Mg2NbO3 in C2/m by DFT-PBEsol -> electronic DOS in a window of about ±0.4 eV centered on the Fermi energy 0.151 states/eV per atom, Voigt–Reuss–Hill shear modulus 132.6 GPa, Hill-averaged Young's modulus 325.9 GPa, Γ-point frequency of the computational cell's topmost phonon branch 666.4 cm⁻¹, isotropic Poisson ratio (VRH) 0.229, longitudinal acoustic velocity (polycrystalline average) 8.332 km/s
Cu3As (tricopper arsenide) in Pm-3m by AK13 -> computed electronic band gap 1.55 eV
CuNi2PdSc4 in R-3m, +4.5% shear, axes [0001] and [1-100] by DFT-r2SCAN -> electronic DOS in a window of about ±0.2 eV centered on the Fermi energy 0.636 states/eV per atom, strain energy 5.092 meV atom⁻¹, shearing stress 2.149 GPa
CoGe2Ir in Pmn21, +1% strain applied along the [010] axis by DFT-r2SCAN -> average volume per atom 14.4 Å3/atom
Pd5SbTi in P4/mmm by DFT-PBEsol -> incompressibility 166 GPa
CdS4Se2Zn5 in P3m1, +1.12% shear, axes [11-20] and [1-100] by DFT-PBEsol (remark: without LO-TO splitting) -> top zone-centre optical mode 332 cm⁻¹
GeTi3 in I4/mmm by DFT-r2SCAN -> electronic DOS in a window of about ±0.2 eV centered on the Fermi energy 0.876 states/eV per atom, average Fermi velocity 2.723 10⁵ m/s, direction-averaged Drude plasma frequency 3.717 eV, in-plane Drude plasma frequency 3.997 eV, free-carrier plasma energy in the c direction 3.082 eV, directionally averaged resistivity–mean free path product 12.31 10⁻¹⁶ Ω m²
ordered GaTe0.5S0.5 in P-3m1, +4.5% shear, axes [1-100] and [0001] by r2SCAN+D3(BJ) -> lowest ω_opt(Γ) (< 0 if imaginary) 14.89 cm⁻¹
AgGaTe2 (silver gallium telluride) in I-42d, -1.5% strain applied along the [110] axis by MACE-MPA-0 (machine-learned potential) -> strain energy 0.895 meV atom⁻¹, uniaxial normal stress (compression negative) -0.602 GPa
NiRuY2Zn in Imm2, (001) biaxial strain, ε_∥ = +2%, ε_⊥ = 0 by DFT-r2SCAN -> lowest ω_opt(Γ) (< 0 if imaginary) 84.58 cm⁻¹
spinel zinc orthostannate in Fd-3m by AM05 -> lowest ω_opt(Γ) (< 0 if imaginary) 99.45 cm⁻¹
ordered Zn0.5Cd0.5At2 in I-4, 1/1 SL by DFT-r2SCAN -> average volume per atom 44.3 Å3/atom
BiSbTe5 in Cm by r2SCAN+D3(BJ) -> ΔH_f -0.02 eV atom⁻¹
pyrite-type PtP2 in Pa-3 by DFT-PBEsol -> average volume per atom 15.4 Å3/atom; vs experiment: volume = 15.40 Å³/atom (diffraction)
MgNbVO2F8 in Cm, +3.6% uniaxial strain along [100] by DD-PBE0 -> computed min. direct gap 7.665 eV
HgSe in Cmc21 by Stillinger-Weber (force field) -> average volume per atom 28.1 Å3/atom; vs experiment: HgSe (F-43m): volume = 28.15 Å³/atom (diffraction)
CeGeLi in P63/mmc by GAM (remark: doubtful) -> lowest ω_opt(Γ) (< 0 if imaginary) 65.89 cm⁻¹
antiperovskite InNTi3 by DFT-r2SCAN -> average volume per atom 14.7 Å3/atom
NbPt2 in Immm, -0.8% biaxial strain in the (001) plane by DFT-r2SCAN -> maximum distance from Nb to its first-shell neighbors 2.882 Å, ε_⊥ (normal to the (001) plane) 0.668 %
WPtAg in P4/nmm, +2.4% biaxial strain in the (001) plane, other dimensions held by HSEsol -> computed electronic band gap 0.00 eV
Hf3O in R-3c by BEEF-vdW -> electronic DOS in a window of about ±0.2 eV centered on the Fermi energy 0.316 states/eV per atom
Cl6LiRbSn in P312, under 3 GPa pressure by DFT-r2SCAN -> volume change -13.61 %
ordered In0.5Al0.5P0.75Sb0.25 in R3m, (11-20) plane strained biaxially by +1% by DFT-PBEsol -> average volume per atom 25.3 Å3/atom
CN3Zr4 in P2/m by DFT (LDA) (remark: doubtful: it includes the strain energy of another functional's geometry) -> ΔH_f -1.78 eV atom⁻¹